Computed values

We ran r2SCAN+D4 on Mg₄ZnTe₅ in R3m (remark: doubtful: it includes the strain energy of another functional's geometry) and found that its formation energy from the elements is -0.9 eV per atom.

When Pb₅S₂Se₂Te in R3m is calculated with AM05, the formation energy from the elements is -0.5 eV per atom.

We ran revTPSS on CsLaTe2 in R3m (remark: doubtful: it includes the strain energy of another functional's geometry) and found that its formation energy from the elements is -1.5 eV per atom.

We ran HSE06 hybrid DFT on TaW2Ti in Pm and found that its formation energy from the elements is 0.0 eV per atom.

We ran MACE-MPA-0 (machine-learned potential) on BaFe₂Si₂N in I4/mmm and found that its formation energy from the elements is -0.5 eV per atom.

We ran PET-OMAD-S (machine-learned potential) on Pb2Ge3Si3 in Pm and found that its formation energy from the elements is 0.2 eV per atom.

When K2WOCl5 in I4mm is calculated with r2SCAN meta-GGA, the formation energy from the elements is -1.8 eV per atom.

When ZrVSb in I4/mmm is calculated with r2SCAN meta-GGA, the formation energy from the elements is -0.5 eV per atom.

When WTiS₂Se₂ in P3m1 is calculated with r2SCAN meta-GGA (remark: doubtful: it includes the strain energy of another functional's geometry), the formation energy from the elements is -1.0 eV per atom.

We ran r2SCAN+D3(BJ) on Sb₄Se₄BrCl₃ in Cm and found that its formation energy from the elements is -0.6 eV per atom.

We ran GGA-PBEsol on Sr₂Pd₂Ag in Immm and found that its formation energy from the elements is -0.5 eV per atom.

We ran GGA-PBEsol on HfTi₃CN₃ in Pm-3m and found that its formation energy from the elements is -1.7 eV per atom.

We ran HSE06 hybrid DFT on CrAgTe₄ in P2/m (remark: not the ground state) and found that its formation energy from the elements is -0.2 eV per atom.

We ran vdW-DF2 on InGa₂As₂Sb in Cm and found that its formation energy from the elements is -0.2 eV per atom.

We ran GGA-PBEsol on ZrNbAl₄ in F-43m and found that its formation energy from the elements is -0.4 eV per atom.

We ran mBEEF on Ni3Sn-type lanthanum trialuminide in P6₃/mmc (remark: doubtful: it includes the strain energy of another functional's geometry) and found that its formation energy from the elements is -0.5 eV per atom. As measured, it has a formation enthalpy of -176 kJ/mol (powder, direct calorimetry).

When Ag2HgGeTe4 in I-42m is calculated with DFT-LDA (remark: doubtful: it includes the strain energy of another functional's geometry), the formation energy from the elements is 0.0 eV per atom.

We ran r2SCAN+D3(BJ) on Ba3CdO4 in Cmmm and found that its formation energy from the elements is -2.3 eV per atom.

We ran r2SCAN meta-GGA on LaZr₂NbO₈ in I-4 and found that its formation energy from the elements is -3.5 eV per atom.

When BAl₄N₂As₃ in I-4m2 is calculated with HSE06 hybrid DFT, the formation energy from the elements is -0.5 eV per atom.

We ran r2SCAN+rVV10 on NaLi₃Sr₂Se₄ in Cm and found that its formation energy from the elements is -1.8 eV per atom.

When PbSi₆C in P3m1 is calculated with r2SCAN meta-GGA, the formation energy from the elements is 0.5 eV per atom.

We ran r2SCAN+rVV10 on AgZn2Al in Pmmn and found that its formation energy from the elements is 0.0 eV per atom.

We ran HSE06 hybrid DFT on Ni₂WCu in P4/mmm (remark: doubtful: it includes the strain energy of another functional's geometry) and found that its formation energy from the elements is 0.1 eV per atom.